As measured, PtSe2 (P-3m1) has a thermal conductivity of 40.42 W/(m K) (in the basal plane, 59 nm thick flake, from Eg mode, optothermal Raman) and a thermal conductivity of 4.6 W/(m K) (give or take 0.7, along c, at room temperature, by frequency-domain thermoreflectance, on a bulk crystal). Calculations on platinum diselenide (PtSe2) (space group Fd-3m) (temperature: 300) with Boltzmann equation in PET-MAD, on a structure that the potential relaxed and DFT didn't yield a relative coherence contribution to the lattice thermal conductivity at 300 K (BTE, machine-learned potential) of 1.02 %, a relative weight of the four-phonon channel in the scattering of phonons that carry heat, from MLIP-based Boltzmann transport at 300 K of 8.4 %, a Λ_50 at 300 K (phonon BTE, MLIP) of 208.7 nm, an aa component of the lattice thermal conductivity tensor at 300 K (phonon Boltzmann equation, ML interatomic potential) of 15.52 W m-1 K-1, a MLIP-based phonon thermal conductivity in the b direction at 300 K from Boltzmann transport theory of 15.52 W m-1 K-1 and a MLIP-based BTE lattice thermal conductivity along c at 300 K of 15.52 W m-1 K-1. With Boltzmann equation in PET-MAD, on a structure that the potential relaxed and DFT didn't, we obtain for KTlGa2Te3 (space group P2/m) (temperature: 300) a relative coherence contribution to the lattice thermal conductivity at 300 K (BTE, machine-learned potential) of 57.79 %, a relative weight of the four-phonon channel in the scattering of phonons that carry heat, from MLIP-based Boltzmann transport at 300 K of 19.6 %, a Λ_50 at 300 K (phonon BTE, MLIP) of 1.7 nm, an aa component of the lattice thermal conductivity tensor at 300 K (phonon Boltzmann equation, ML interatomic potential) of 0.28 W m-1 K-1, a MLIP-based phonon thermal conductivity in the b direction at 300 K from Boltzmann transport theory of 0.19 W m-1 K-1 and a MLIP-based BTE lattice thermal conductivity along c at 300 K of 0.23 W m-1 K-1. With Boltzmann equation in PET-MAD, on a structure that the potential relaxed and DFT didn't, we obtain for RuAl3 (space group P42/mnm) (temperature: 300) a relative coherence contribution to the lattice thermal conductivity at 300 K (BTE, machine-learned potential) of 5.74 %, a relative weight of the four-phonon channel in the scattering of phonons that carry heat, from MLIP-based Boltzmann transport at 300 K of 9.3 %, a Λ_50 at 300 K (phonon BTE, MLIP) of 41.2 nm, an aa component of the lattice thermal conductivity tensor at 300 K (phonon Boltzmann equation, ML interatomic potential) of 4.92 W m-1 K-1, a MLIP-based phonon thermal conductivity in the b direction at 300 K from Boltzmann transport theory of 4.92 W m-1 K-1 and a MLIP-based BTE lattice thermal conductivity along c at 300 K of 3.84 W m-1 K-1. Calculations on BaCu2O2 (space group I41/amd) (temperature: 300, grain: 50) with Boltzmann equation in PET-MAD, on a structure that the potential relaxed and DFT didn't yield a relative coherence contribution to the lattice thermal conductivity at 300 K (BTE, machine-learned potential) of 12.82 %, a relative weight of the four-phonon channel in the scattering of phonons that carry heat, from MLIP-based Boltzmann transport at 300 K of 14.7 %, a Λ_50 at 300 K (phonon BTE, MLIP) of 8.6 nm, an aa component of the lattice thermal conductivity tensor at 300 K (phonon Boltzmann equation, ML interatomic potential) of 2.80 W m-1 K-1, a MLIP-based phonon thermal conductivity in the b direction at 300 K from Boltzmann transport theory of 2.80 W m-1 K-1 and a MLIP-based BTE lattice thermal conductivity along c at 300 K of 1.84 W m-1 K-1. Calculations on CsCuTeSe3 (space group P213) (temperature: 300) with Boltzmann equation in PET-MAD, on a structure that the potential relaxed and DFT didn't yield a relative coherence contribution to the lattice thermal conductivity at 300 K (BTE, machine-learned potential) of 59.87 %, a relative weight of the four-phonon channel in the scattering of phonons that carry heat, from MLIP-based Boltzmann transport at 300 K of 28.9 %, a Λ_50 at 300 K (phonon BTE, MLIP) of 4.4 nm, an aa component of the lattice thermal conductivity tensor at 300 K (phonon Boltzmann equation, ML interatomic potential) of 0.18 W m-1 K-1, a MLIP-based phonon thermal conductivity in the b direction at 300 K from Boltzmann transport theory of 0.18 W m-1 K-1 and a MLIP-based BTE lattice thermal conductivity along c at 300 K of 0.18 W m-1 K-1. Calculations on ZnGaON (space group P3m1) (temperature: 300, grain: 20) with Boltzmann equation in PET-MAD, on a structure that the potential relaxed and DFT didn't yield a relative coherence contribution to the lattice thermal conductivity at 300 K (BTE, machine-learned potential) of 0.00 %, a relative weight of the four-phonon channel in the scattering of phonons that carry heat, from MLIP-based Boltzmann transport at 300 K of 8.0 %, a Λ_50 at 300 K (phonon BTE, MLIP) of 360.7 nm, an aa component of the lattice thermal conductivity tensor at 300 K (phonon Boltzmann equation, ML interatomic potential) of 76.70 W m-1 K-1, a MLIP-based phonon thermal conductivity in the b direction at 300 K from Boltzmann transport theory of 76.70 W m-1 K-1 and a MLIP-based BTE lattice thermal conductivity along c at 300 K of 65.16 W m-1 K-1. With Boltzmann equation in PET-MAD, on a structure that the potential relaxed and DFT didn't, we obtain for KGeB3 (space group Pnnm) (temperature: 300) a relative coherence contribution to the lattice thermal conductivity at 300 K (BTE, machine-learned potential) of 1.51 %, a relative weight of the four-phonon channel in the scattering of phonons that carry heat, from MLIP-based Boltzmann transport at 300 K of 2.4 %, a Λ_50 at 300 K (phonon BTE, MLIP) of 92.0 nm, an aa component of the lattice thermal conductivity tensor at 300 K (phonon Boltzmann equation, ML interatomic potential) of 9.93 W m-1 K-1, a MLIP-based phonon thermal conductivity in the b direction at 300 K from Boltzmann transport theory of 10.32 W m-1 K-1 and a MLIP-based BTE lattice thermal conductivity along c at 300 K of 12.24 W m-1 K-1. With Boltzmann equation in PET-OMat, on a structure that the potential relaxed and DFT didn't, we obtain for AgFeO2 (space group R-3m) (temperature: 300) a relative coherence contribution to the lattice thermal conductivity at 300 K (BTE, machine-learned potential) of 0.74 %, a relative weight of the four-phonon channel in the scattering of phonons that carry heat, from MLIP-based Boltzmann transport at 300 K of 16.0 %, a Λ_50 at 300 K (phonon BTE, MLIP) of 44.3 nm, an aa component of the lattice thermal conductivity tensor at 300 K (phonon Boltzmann equation, ML interatomic potential) of 16.06 W m-1 K-1, a MLIP-based phonon thermal conductivity in the b direction at 300 K from Boltzmann transport theory of 16.06 W m-1 K-1 and a MLIP-based BTE lattice thermal conductivity along c at 300 K of 25.07 W m-1 K-1. Calculations on KLa2Ga3GeAs4O2 (space group P3m1) (temperature: 300) with Boltzmann equation in PET-MAD, on a structure that the potential relaxed and DFT didn't yield a relative coherence contribution to the lattice thermal conductivity at 300 K (BTE, machine-learned potential) of 3.21 %, a relative weight of the four-phonon channel in the scattering of phonons that carry heat, from MLIP-based Boltzmann transport at 300 K of 8.6 % and a Λ_50 at 300 K (phonon BTE, MLIP) of 18.8 nm. With Boltzmann equation in PET-MAD, on a structure that the potential relaxed and DFT didn't, we obtain for Cs4Cu2HgO4 (space group C2/m) (temperature: 300) a relative coherence contribution to the lattice thermal conductivity at 300 K (BTE, machine-learned potential) of 45.00 %, a relative weight of the four-phonon channel in the scattering of phonons that carry heat, from MLIP-based Boltzmann transport at 300 K of 16.0 %, a Λ_50 at 300 K (phonon BTE, MLIP) of 3.9 nm, an aa component of the lattice thermal conductivity tensor at 300 K (phonon Boltzmann equation, ML interatomic potential) of 0.45 W m-1 K-1, a MLIP-based phonon thermal conductivity in the b direction at 300 K from Boltzmann transport theory of 0.44 W m-1 K-1 and a MLIP-based BTE lattice thermal conductivity along c at 300 K of 0.45 W m-1 K-1. Calculations on ZnSi2S (space group R3m) (temperature: 300) with Boltzmann equation in PET-MAD, on a structure that the potential relaxed and DFT didn't yield a relative coherence contribution to the lattice thermal conductivity at 300 K (BTE, machine-learned potential) of 0.40 %, a relative weight of the four-phonon channel in the scattering of phonons that carry heat, from MLIP-based Boltzmann transport at 300 K of 8.4 %, a Λ_50 at 300 K (phonon BTE, MLIP) of 79.8 nm, an aa component of the lattice thermal conductivity tensor at 300 K (phonon Boltzmann equation, ML interatomic potential) of 24.95 W m-1 K-1, a MLIP-based phonon thermal conductivity in the b direction at 300 K from Boltzmann transport theory of 24.95 W m-1 K-1 and a MLIP-based BTE lattice thermal conductivity along c at 300 K of 19.41 W m-1 K-1. With Boltzmann equation in PET-OMat, on a structure that the potential relaxed and DFT didn't, we obtain for CsFe11O17 (space group P63/mmc) (temperature: 300) a relative coherence contribution to the lattice thermal conductivity at 300 K (BTE, machine-learned potential) of 14.15 %, a relative weight of the four-phonon channel in the scattering of phonons that carry heat, from MLIP-based Boltzmann transport at 300 K of 6.3 %, a Λ_50 at 300 K (phonon BTE, MLIP) of 19.1 nm, an aa component of the lattice thermal conductivity tensor at 300 K (phonon Boltzmann equation, ML interatomic potential) of 3.20 W m-1 K-1, a MLIP-based phonon thermal conductivity in the b direction at 300 K from Boltzmann transport theory of 3.20 W m-1 K-1 and a MLIP-based BTE lattice thermal conductivity along c at 300 K of 2.85 W m-1 K-1. With Boltzmann equation in PET-MAD, on a structure that the potential relaxed and DFT didn't, we obtain for CsLaZnTe3 (space group Cmcm) (temperature: 300) a relative coherence contribution to the lattice thermal conductivity at 300 K (BTE, machine-learned potential) of 11.28 %, a relative weight of the four-phonon channel in the scattering of phonons that carry heat, from MLIP-based Boltzmann transport at 300 K of 13.6 %, a Λ_50 at 300 K (phonon BTE, MLIP) of 7.8 nm, an aa component of the lattice thermal conductivity tensor at 300 K (phonon Boltzmann equation, ML interatomic potential) of 1.13 W m-1 K-1, a MLIP-based phonon thermal conductivity in the b direction at 300 K from Boltzmann transport theory of 0.22 W m-1 K-1 and a MLIP-based BTE lattice thermal conductivity along c at 300 K of 0.65 W m-1 K-1. With Boltzmann equation in PET-MAD, on a structure that the potential relaxed and DFT didn't, we obtain for YHfONS (space group P3m1) (temperature: 300) a relative coherence contribution to the lattice thermal conductivity at 300 K (BTE, machine-learned potential) of 0.70 %, a relative weight of the four-phonon channel in the scattering of phonons that carry heat, from MLIP-based Boltzmann transport at 300 K of 3.6 %, a Λ_50 at 300 K (phonon BTE, MLIP) of 34.9 nm, an aa component of the lattice thermal conductivity tensor at 300 K (phonon Boltzmann equation, ML interatomic potential) of 14.47 W m-1 K-1, a MLIP-based phonon thermal conductivity in the b direction at 300 K from Boltzmann transport theory of 14.47 W m-1 K-1 and a MLIP-based BTE lattice thermal conductivity along c at 300 K of 7.54 W m-1 K-1. Calculations on Zn2InGe2N5 (space group C2221) (temperature: 300, grain: 20) with Boltzmann equation in PET-MAD, on a structure that the potential relaxed and DFT didn't yield a relative coherence contribution to the lattice thermal conductivity at 300 K (BTE, machine-learned potential) of 0.73 %, a relative weight of the four-phonon channel in the scattering of phonons that carry heat, from MLIP-based Boltzmann transport at 300 K of 3.6 %, a Λ_50 at 300 K (phonon BTE, MLIP) of 223.2 nm, an aa component of the lattice thermal conductivity tensor at 300 K (phonon Boltzmann equation, ML interatomic potential) of 34.83 W m-1 K-1, a MLIP-based phonon thermal conductivity in the b direction at 300 K from Boltzmann transport theory of 41.12 W m-1 K-1 and a MLIP-based BTE lattice thermal conductivity along c at 300 K of 42.60 W m-1 K-1. With Boltzmann equation in PET-MAD, on a structure that the potential relaxed and DFT didn't, we obtain for BaCd2P2 (space group P-3m1) (temperature: 300) a relative coherence contribution to the lattice thermal conductivity at 300 K (BTE, machine-learned potential) of 1.12 %, a relative weight of the four-phonon channel in the scattering of phonons that carry heat, from MLIP-based Boltzmann transport at 300 K of 22.1 %, a Λ_50 at 300 K (phonon BTE, MLIP) of 41.4 nm, an aa component of the lattice thermal conductivity tensor at 300 K (phonon Boltzmann equation, ML interatomic potential) of 5.98 W m-1 K-1, a MLIP-based phonon thermal conductivity in the b direction at 300 K from Boltzmann transport theory of 5.98 W m-1 K-1 and a MLIP-based BTE lattice thermal conductivity along c at 300 K of 4.90 W m-1 K-1.